Computed values

Crystal	Space group	System	Functional	Remark	Result	measured
Ba2PbTeO6	C2/m	-	r²SCAN	-	volume 16.2 Å³ per atom	-
trigonal Y₃PtZn₂	P-3m1	-	r²SCAN	-	volume 21.9 Å³ per atom	-
beta-indium(II) selenide	P6₃/mmc	-	r2SCAN+D4	-	volume 30.0 Å³ per atom	-
orthorhombic C₂H₆S₂	P2₁2₁2₁	-	PBEsol+D3	-	electron effective mass 1.47 electron masses	-
Au6ZnGa	Fmmm	-	LDA	-	density of states within about 0.4 eV of the Fermi level 0.280 states/eV per atom	-
tetragonal Nb₂MoRu	P4/mmm	-	LDA	doubtful	mean Fermi velocity 3.721 10⁵ m/s	-
triclinic ordered Mg₀.₅Zn₀.₂₅Cd₀.₂₅O	P1	Cm order	rev-vdW-DF2	doubtful: it includes the strain energy of another functional's geometry	energy relative to the C2/m order 3.828 meV/atom	-
In2Si2O7	C2/m	at 10 GPa	GW (G0W0@HSE06)	-	calculated band gap 6.11 eV	-
tetragonal ordered Rb₀.₅Na₀.₅BaP	P-4m2	-	AM05	-	elastic Debye temperature 174.5 K	-
Heusler MnFe₂Si	-	-2% biaxial strain in the (001) plane	LDA	-	magnetic moment 0.74 μB per atom	unstrained MnFe2Si (Fm-3m): saturation moment per atom = 0.575 μB (saturation magnetization)
rhombohedral CoPdO₃	R3c	R3 order with 100% unlike pairs	GGA-PBEsol	-	volume 9.7 Å³ per atom	-
monoclinic KAuCdS₂	P2/c	+1% uniaxial strain along [100]	r²SCAN	-	hole mass (harmonic mean over directions) 0.962 m_e; energy relative to the unstrained cell 0.159 meV/atom; uniaxial stress, positive in tension 0.231 GPa	-
orthorhombic CI₂Se₄	Pna2₁	on the lattice of CBr2Se4	r2SCAN+D3(BJ)	doubtful: it relaxed to a cell whose proportions differ from the given one's by over 8%	calculated smallest direct gap 1.673 eV	-
KNbO3	Pm-3m	-0.5% uniaxial strain along [001]	r2SCAN+D3(BJ)-ATM	-	volume 12.7 Å³ per atom	unstrained KNbO3 (P4mm): volume = 12.98 Å³/atom (diffraction)
tetragonal Ba₂LiAg₃Sn₄	P-4m2	-	r²SCAN	-	density 6.684 g/cm³; mean distance to the nearest neighbour 2.981 Å; lattice constant a 4.818 Å; lattice constant c 11.56 Å; mean distance from the Li site to its 4 nearest neighbours 2.808 Å	-
trigonal rubidium indium molybdate (RbInMo₂O₈)	P-3m1	-	HSE06	-	calculated band gap 5.83 eV	-